DFT results

At the r²SCAN level, ordered ZnSe0.2S0.8 (space group P3m1) shows an electron mass (in the ab plane) of 0.20 m_e and an electron mass (along c) of 0.18 m_e. At the r²SCAN level, Na2MoTe4O12 (space group C2/c) shows an electron mass (at 12° from the normal to the ab plane) of 3.5 m_e, an electron mass (along b) of 4.3 m_e and an electron mass (at 12° from a) of 20 m_e. As measured, Bi2Se3 (rhombohedral tetradymite type, R-3m) has an electron mass of 0.19 m_e (in the basal plane, ARPES). At the r2SCAN+rVV10 level, Bi2Se3 (bismuth(III) selenide) (space group P2_1/m) shows an electron mass (along b) of 0.13 m_e, an electron mass (at 2° from the normal to the bc plane) of 0.21 m_e and an electron mass (at 2° from c) of 0.34 m_e. At the r²SCAN level, Ag3Cr3TiS8 (space group Cm) shows an electron mass (along b) of 0.55 m_e, an electron mass (at 3° from a) of 11 m_e and an electron mass (at 3° from the normal to the ab plane) of 36 m_e. At the r2SCAN+rVV10 level, CsTlSiSe3 (space group P-1) shows an electron mass (at 9° from [1−10]) of 0.73 m_e, an electron mass (at 21° from [110]) of 1.1 m_e and an electron mass (at 13° from c) of 1.6 m_e. According to r2SCAN+rVV10, K2TiSb2Se6 (space group C2/m) has an electron mass (along a) of 1.6 m_e and an electron mass (along b) of 2.3 m_e. According to r2SCAN+U, CsV2P5O16 (space group Pc) has an electron mass (along b) of 26 m_e and an electron mass (along a) of 31 m_e. At the r2SCAN+rVV10 level, Na4MgSi2Te6 (space group C2) shows an electron mass (along b) of 0.50 m_e, an electron mass (at 14° from [101]) of 0.52 m_e and an electron mass (at 10° from [10−1]) of 2.4 m_e. According to r²SCAN, KCuSc2S4 (space group Cmcm) has an electron mass (along a) of 0.43 m_e, an electron mass (along b) of 1.9 m_e and an electron mass (along c) of 4.5 m_e. At the r²SCAN level, Na3YSc2Se6 (space group C2/m) shows an electron mass (along b) of 0.58 m_e, an electron mass (at 5° from a) of 0.63 m_e and an electron mass (at 5° from the normal to the ab plane) of 1.1 m_e. At the r²SCAN level, CuAsS2 (space group R-3) shows an electron mass (in the ab plane) of 2.4 m_e and an electron mass (along c) of 1.1 m_e. At the r²SCAN level, Aurivillius-phase lead bismuth niobate (space group Cmc2_1) shows an electron mass (along c) of 0.64 m_e and an electron mass (along b) of 1.4 m_e. According to r²SCAN, Mn(BH4)2 (manganese borohydride) (space group P-4n2) has an electron mass (in the ab plane) of 3.4 m_e and an electron mass (along c) of 2.8 m_e. According to r²SCAN, BaCa2O3 (space group P-3m1) has an electron mass (in the ab plane) of 0.51 m_e and an electron mass (along c) of 1.0 m_e. At the r²SCAN level, RbOsO3 (space group P63/mmc) shows an electron mass (in the ab plane) of 12 m_e and an electron mass (along c) of 0.29 m_e. At the r2SCAN+rVV10 level, Al2Si2O5(OH)4 (space group Cc) shows an electron mass (at 30° from [10−1]) of 0.50 m_e and an electron mass (across that direction) of 0.48 m_e.